{"compound": "C15 ScAl2", "space_group": "Fd-3m", "system": "-1.5% uniaxial strain along [111]", "method": "r²SCAN", "theoretical bandgap [eV]": 0.00, "observed": "unstrained ScAl2 (C15 (Cu2Mg type), Fd-3m): band gap 0 eV (a metal, no gap)"}
{"compound": "rhombohedral TiMoCN", "space_group": "R3m", "system": "in the unit cell of TiZrCN", "method": "r²SCAN", "mean NN distance [Å]": 2.200, "mean Mo-site bond distance (CN = 6) [Å]": 2.262}
{"compound": "trigonal Ga8NAs4Sb3", "space_group": "P3m1", "method": "PET-OMat-S (machine-learned potential)", "heat of formation [eV atom⁻¹]": -0.10}
{"compound": "tetragonal Sr2MnN2F2", "space_group": "I4/mmm", "system": "at 10 GPa", "method": "GGA-PBEsol", "magnetic moment per atom [Bohr magnetons per atom]": 0.21}
{"compound": "tetragonal NdFeCoGe2", "space_group": "I-4m2", "method": "GGA-PBEsol", "density ρ [g cm⁻³]": 8.386, "mean NN distance [Å]": 2.472, "a-axis length [Å]": 3.980, "length of lattice vector c [Å]": 10.11, "mean Nd-site bond distance (CN = 16) [Å]": 3.170}
{"compound": "tetragonal Y2Ga2AlN5", "space_group": "I4mm", "method": "GGA-PBE", "V/N [Å3/atom]": 12.0}
{"compound": "WSiC2", "space_group": "P-4m2", "method": "SCAN", "heat of formation [eV atom⁻¹]": 0.50}
{"compound": "monoclinic CoNi3O4", "space_group": "P2/m", "system": "under uniaxial strain of +1.5% in the [100] direction, other dimensions fixed", "method": "GGA-PBEsol", "magnetic moment per atom [Bohr magnetons per atom]": 0.12}
{"compound": "monoclinic PdAs2S6", "space_group": "C2/m", "method": "rev-vdW-DF2", "electronic density of states near the Fermi level (within about 0.2 eV) [states/eV per atom]": 0.272}
{"compound": "ZnGeN2", "space_group": "P3m1", "method": "revPBE+D3(BJ)", "remark": "without LO-TO splitting", "ω_max(Γ) [cm⁻¹]": 755, "observed": "ZnGeN2 (Pna21): highest zone-centre phonon 785.9 cm⁻¹ (single crystal, polarized micro-Raman)"}
{"compound": "PbSnSeTe", "space_group": "P4/mmm", "system": "+1.5% uniaxial strain along [100]", "method": "GGA-PBE", "strain-induced change in total energy [meV/atom]": 1.050, "axial stress under uniaxial loading (tensile positive) [GPa]": 0.756}
{"compound": "cubic ordered Zn2Sn0.5Si0.5O4", "space_group": "F-43m", "method": "revTPSS", "m_e* [m_0]": 0.23}
{"compound": "WFe2Al", "space_group": "Fm-3m", "method": "GGA-PBE", "remark": "not the ground state", "heat of formation [eV atom⁻¹]": -0.20}
{"compound": "L12 MnZn3", "space_group": "Pm-3m", "system": "opposite spins on successive (110) layers", "method": "RPBE", "magnetic moment per atom [Bohr magnetons per atom]": 0.00}
{"compound": "cristobalite-like boron arsenate", "method": "GGA-PBEsol", "theoretical bandgap [eV]": 4.36}
{"compound": "AlB2-type zirconium diboride", "system": "uniaxially strained by +3.6% along [11-20]", "method": "GGA-PBEsol", "remark": "without LO-TO splitting", "ω_max(Γ) [cm⁻¹]": 776}